DFT results

Sr3HfSn2O9 (P4/mmm) by SevenNet-0 (machine-learned potential) → elastic stiffness c44 73.14 GPa, Hill-averaged Poisson ratio 0.259, isotropic aggregate V_P 6.320 km/s, v_t (polycrystal) 3.605 km/s, Debye temperature (elastic) 494.7 K
cubic PbRbI3 (#221) by PBE → elastic stiffness c44 2.99 GPa, Hill-averaged Poisson ratio 0.317, isotropic aggregate V_P 2.326 km/s, v_t (polycrystal) 1.204 km/s, Debye temperature (elastic) 107.5 K
TiN (#225), at the lattice parameters of HfN by PBE → elastic stiffness c44 127.8 GPa, Hill-averaged Poisson ratio 0.156, isotropic aggregate V_P 7.275 km/s, v_t (polycrystal) 4.646 km/s, Debye temperature (elastic) 670.5 K; vs experiment: unstrained TiN (B1, Fm-3m): Debye temperature = 636 K (calorimetric, computed per mole of metal atoms, not per mole of all atoms, low-temperature specific heat); unstrained TiN (cubic, Fm-3m): Poisson's ratio = 0.19
Li3In (Fm-3m) by PBEsol → elastic stiffness c44 28.51 GPa, Hill-averaged Poisson ratio 0.257
Bi2Pd3Se2 (#166) by SevenNet-l3i5 (machine-learned potential) → elastic stiffness c44 19.36 GPa, Hill-averaged Poisson ratio 0.370, isotropic aggregate V_P 3.119 km/s, v_t (polycrystal) 1.419 km/s, Debye temperature (elastic) 170.6 K; vs experiment: Bi2Pd3Se2 (C2/m): Debye temperature = 150 K (polycrystal, calorimetric, relaxation calorimetry)
HfSi2C3 (I-4m2) by PET-OMat-S (machine-learned potential) → elastic stiffness c44 16.77 GPa, Hill-averaged Poisson ratio 0.372
ordered Na0.5Li0.5Br (#123) by PET-MAD-S 1.6 (machine-learned potential) → elastic stiffness c44 12.91 GPa, Hill-averaged Poisson ratio 0.247, isotropic aggregate V_P 3.641 km/s, v_t (polycrystal) 2.110 km/s, Debye temperature (elastic) 242.7 K
BiSnCuAu (#156) by PET-MAD-S 1.6 (machine-learned potential) → elastic stiffness c44 25.93 GPa, Hill-averaged Poisson ratio 0.357, isotropic aggregate V_P 3.248 km/s, v_t (polycrystal) 1.532 km/s, Debye temperature (elastic) 182.9 K
Al2AsSb (R3m), at 2 GPa by PET-OMat-S (machine-learned potential) → elastic stiffness c44 28.37 GPa
SnPbSr6O2 (#123) by LDA (remark: doubtful) → elastic stiffness c44 42.70 GPa, Hill-averaged Poisson ratio 0.191, isotropic aggregate V_P 4.377 km/s, v_t (polycrystal) 2.706 km/s, Debye temperature (elastic) 301.2 K
SnMgLi (#194) by PET-OMAD-S (machine-learned potential) → elastic stiffness c44 15.35 GPa, Hill-averaged Poisson ratio 0.302, isotropic aggregate V_P 3.878 km/s, v_t (polycrystal) 2.064 km/s, Debye temperature (elastic) 246.6 K
WP (#187) by MACE-MPA-0 (machine-learned potential) → elastic stiffness c44 160.1 GPa, Hill-averaged Poisson ratio 0.315, isotropic aggregate V_P 6.272 km/s, v_t (polycrystal) 3.258 km/s, Debye temperature (elastic) 446.4 K; vs experiment: WP (Pnma): Debye temperature = 472 K (single crystal, calorimetric, low-temperature specific heat)